r2SCAN run on orthorhombic zirconium molybdate finished: longest distance from O to its first shell of neighbours = 2.051 Å
PET-MAD-S 1.6 (machine-learned potential) run on Au3Cu5 in Cmmm, #65, at p = 6 GPa finished: lowest optical phonon at the zone centre (negative if imaginary) = 65.36 cm⁻¹
PBEsol run on TaCuSi2 in P4/nmm, #129 finished: volume = 14 Å³ per atom
r2SCAN run on CaAuInGa in C2/m, #12, at p = 4.5 GPa finished: longest distance from Ga to its first shell of neighbours = 3.012 Å, change in volume = -5.523 %
r2SCAN run on Sn2TaNbO7 in Cm, #8, uniaxial [001] strain of +3%, laterally clamped (remark: doubtful: two programs disagree under PBEsol) finished: longest distance from Sn to its first shell of neighbours = 2.731 Å
PET-OMat-S (machine-learned potential) run on KLi2SbSe4 in I-42m finished: elastic constant C44 = 10.87 GPa, Poisson's ratio (Hill average) = 0.299, longitudinal speed of sound in a polycrystal = 3.017 km/s, transverse speed of sound in a polycrystal = 1.614 km/s, elastic Debye temperature = 175.7 K
PBEsol run on Mg3Er in Fm-3m (remark: without LO-TO splitting) finished: highest zone-center phonon = 228 cm⁻¹
PBEsol run on HfZn2 in P-3m1, #164 finished: formation energy = -0.1 eV per atom
CHGNet 0.3.0 (machine-learned potential) run on niobium arsenide in I41md, #109, biaxially strained by -1% in the (110) plane (remark: without LO-TO splitting) finished: highest zone-center phonon = 173 cm⁻¹; vs experimental value: unstrained NbAs (non-centrosymmetric body-centred tetragonal (NbAs type), I41md): highest zone-centre phonon 268.2 cm⁻¹ (single crystal, 300 K, polarized micro-Raman)
LDA run on Nb6PtAu in Pm-3, #200 finished: density of states within about 0.4 eV of the Fermi level = 1.064 states/eV per atom, energy of mixing from Nb3Pt and Nb3Au in the Pm-3n structure = -4.282 meV/atom
PBEsol run on Pd2Au3In3 in P-62m, #189 finished: elastic constant C33 = 138.9 GPa, elastic constant C44 = 49.83 GPa, Poisson's ratio (Hill average) = 0.347, longitudinal speed of sound in a polycrystal = 3.751 km/s, transverse speed of sound in a polycrystal = 1.814 km/s, elastic Debye temperature = 231.5 K
HSE06+D3(BJ) run on scandium oxychloride in Pmmn, #59 finished: volume = 18 Å³ per atom